DFT results

Calculations on RuCo₂Ni₂Si₁₀ (space group No. 166) with PBE yield a lattice constant a of 3.802 Å, a lattice constant c of 48.27 Å, a density of 5.088 g/cm³, a mean distance to the nearest neighbour of 2.313 Å, a shortest distance from Ni to its first shell of neighbours of 2.317 Å and a longest distance from Ni to its first shell of neighbours of 2.412 Å.

Calculations on Na2BeSiO4 (space group Pc) with PBE+D3(BJ) yield a formation energy of -2.51 eV per atom.

Experiment gives GaAs (F-43m) a shear modulus of 46.6 GPa. Experiment gives GaAs (zincblende, F-43m) a Young's modulus of 120 GPa. Calculations on rock-salt GaAs (space group Fm-3m) with GFN1-xTB (tight binding) yield a shear modulus (Hill average) of 22.08 GPa, a Young's modulus (Hill average) of 59.76 GPa and an energy relative to the zinc blende structure of 213.3 meV/atom.

Calculations on In₃P₂Sb (space group No. 22) with vdW-DF-cx yield a calculated band gap of 0.00 eV.

Calculations on As2AlN3 (space group R3) with LDA yield a calculated band gap of 0.00 eV.

With PBEsol, we obtain for TiSiC₂ (space group No. 156) (P = 6 GPa) (remark: doubtful) a hole mass (harmonic mean over directions) of 0.701 m_e.

With PBEsol, we obtain for TiNi₂Au (space group No. 225) a density of states within about 0.2 eV of the Fermi level of 1.022 states/eV per atom and a mean Fermi velocity of 3.097 10⁵ m/s.

With PBEsol, we obtain for ZnCdGa₄Se₈ (space group No. 5) a density of 5.291 g/cm³, a mean distance to the nearest neighbour of 2.420 Å, a lattice constant a of 7.881 Å, a lattice constant b of 10.93 Å, a lattice constant c of 7.933 Å and a β of the conventional cell of 90.29 °.

Calculations on InGa₄N₃Sb₂ (space group No. 8) with SevenNet-0 (machine-learned potential) yield a bulk modulus of 17 GPa.

With HSE06, we obtain for Sn₄S₆SeTe (space group No. 156) a calculated band gap of 0.00 eV.

Calculations on Zr₆C₅N (space group No. 12) with LDA yield a mean distance from the Zr site to its 6 nearest neighbours of 2.312 Å.

Calculations on Cu₂GeO₂ (space group No. 15) with PBEsol (remark: doubtful) yield a hole mass (harmonic mean over directions) of 1.324 m_e.

As measured, unstrained SiO2 (P42/mnm) has an optical gap of 8.75 eV (single crystal, 290 K, optical absorption threshold). Calculations on orthorhombic tridymite (SiO₂) (space group No. 20) (+1.6% axial strain along [100] at fixed cross-section) with HSE06 yield a calculated smallest direct gap of 7.306 eV.

Calculations on HgZn₂O₃ (space group No. 146) (biaxially strained by +1.2% in the (0001) plane) with PBEsol yield a calculated band gap of 0.00 eV.

With TPSS, we obtain for FeCo₄Ni₃ (space group No. 156) ([11-20]–[1-100] shear strain: +5.4%) a density of states within about 0.2 eV of the Fermi level of 0.994 states/eV per atom, a spin polarisation near the Fermi level of -68.35 % and a largest spin moment on one atom of 2.444 μB.

Measurements on unstrained PdMn (CuAuI type, P4/mmm) find an ordered moment of 4.4 μB (for Mn, 298 K, neutron diffraction). Calculations on PdMn (space group No. 123) (lattice fixed to that of NiMn) with r2SCAN+rVV10 yield a density of states within about 0.2 eV of the Fermi level of 0.425 states/eV per atom, a spin polarisation near the Fermi level of -50.70 % and a largest spin moment on one atom of 3.950 μB.

In experiments on MnPSe3 (R-3), the ordered moment is 4.74 μB (for Mn, 4.2 K, neutron powder diffraction). Calculations on MnPSe₃ (space group No. 12) with PBE yield a largest spin moment on one atom of 4.494 μB.

Calculations on perovskite RbMnF₃ with PBE yield a largest spin moment on one atom of 4.513 μB.

With PBEsol, we obtain for CdZnTe₂ (space group No. 115) (under uniaxial strain of +1.6% in the [001] direction) a hole mass (harmonic mean over directions) of 0.157 m_e, an energy relative to the unstrained cell of 0.818 meV/atom and a uniaxial stress, positive in tension of 0.549 GPa.

Calculations on TaCo₂Al (space group No. 123) with AM05 (remark: without LO-TO splitting) yield a highest zone-center phonon frequency of 357 cm⁻¹.

Calculations on GeSnBr2I2 (space group R3m) (-1.2% uniaxial strain along [1-100]) with rev-vdW-DF2 yield a volume of 34.6 Å³ per atom.

Calculations on CdSb₂TiS₆ (space group No. 146) with r2SCAN (remark: doubtful: it includes the strain energy of another functional's geometry) yield a formation energy of -0.70 eV per atom.

With EAM (force field), we obtain for hcp Re (space group No. 194) (biaxially strained by +0.75% in the (0001) plane) (remark: without LO-TO splitting) a highest zone-center phonon frequency of 249 cm⁻¹.

With PET-MAD-S 1.6 (machine-learned potential), we obtain for Ba2Ti2Fe2As4O (space group I4/mmm) (+6.75% shear strain between [001] and [110]) an energy relative to the unstrained cell of 10.38 meV/atom and a shear stress of 2.533 GPa.